Simulation summary

SrMn2F6 in C2/m; CHGNet 0.3.0 (machine-learned potential) (remark: not the ground state); average volume per atom: 16.5 Å3/atom
RuNiAl$_{12}$ in Amm2, No. 38, point defect V$_{\mathrm{Al}}$ (q = 0) (next to 10 Al and 1 Ru), 42-atom host supercell, chemical potentials taken from the elemental phases; optB88-vdW (remark: doubtful: it includes the strain energy of another functional's geometry); formation enthalpy: -0.64 eV
Au$_{5}$In in P2/m, No. 10; DFT (PBEsol); density of electronic states g(E) within roughly 0.4 eV on either side of the Fermi level: 0.310 states/eV per atom
Sr2SnO4 in P42/ncm, Ir substituting for Sn, 1 in 4; TASK (remark: doubtful); calculated largest gap near E$_{F}$: 1.095 eV; vs experiment: undoped Sr2SnO4 (Cmce): optical gap = 4.6 eV (roughly, at an unstated temperature, by optical absorption)
Ca$_{3}$W$_{2}$N$_{6}$ in I4/mmm, No. 139, (101) slab, film thickness 3.8 Å; HISS+SOC (remark: doubtful: this k-mesh is coarse for a metal); conduction band minimum below the vacuum level: 2.09 eV
Co$_{2}$ZnSi in Fm$\bar{3}$m, No. 225, (110) slab, film thickness 5.9 Å; r2SCAN meta-GGA; average nearest-neighbor distance: 2.369 Å; geometric slab thickness excluding atomic radii: 4.650 Å; minimum distance between any two atoms: 2.325 Å
Tl$_{2}$Po in P3, No. 143, point defect Sb$_{\mathrm{Po}}$ (site 1 of 3), x_Sb = 16.7%; r2SCAN+rVV10; a: 8.588 Å; c: 4.777 Å; mean distance between the dopant and its 9 nearest neighbours: 3.335 Å; relative variation of the volume per atom: -3.850 %
Mg$_{3}$CdSn$_{2}$O$_{8}$ in C2/m, No. 12; TASK; calculated largest gap near E$_{F}$: 3.119 eV; calculated HOMO-LUMO gap: 3.119 eV
AgAuTe in C2/m, No. 12, point defect Ca$_{\mathrm{Ag}}$, substitution level 1/8; r2SCAN meta-GGA; density of electronic states g(E) within roughly 0.4 eV on either side of the Fermi level: 0.084 states/eV per atom
CoRuP$_{2}$ in P2$_{1}$/m, No. 11, point defect P$_{\mathrm{Co}}$ (q = 0), 32-atom host supercell, chemical potentials taken from the elemental phases; SevenNet-l3i5 (machine-learned potential) (remark: doubtful: it relaxed to a cell whose proportions differ from the given one's by over 8%); formation enthalpy: 1.97 eV
LaPd$_{4}$Zn$_{7}$Ga in Cm, No. 8, well-separated dopants; HSE06 hybrid DFT (remark: doubtful: the cells may differ in a second way, such as a distortion that only some of them made, so their differences needn't come from the stated change); density of electronic states g(E) within roughly 0.4 eV on either side of the Fermi level: 0.380 states/eV per atom
Sr$_{3}$Al$_{11}$ in Immm, No. 71, point defect V$_{\mathrm{Al}}$ (q = 0) (5-fold site), 42-atom simulation cell; r2SCAN meta-GGA; mean outward NN displacement Δr around the defect: 0.065 Å; largest atomic shift in the host crystal: 0.567 Å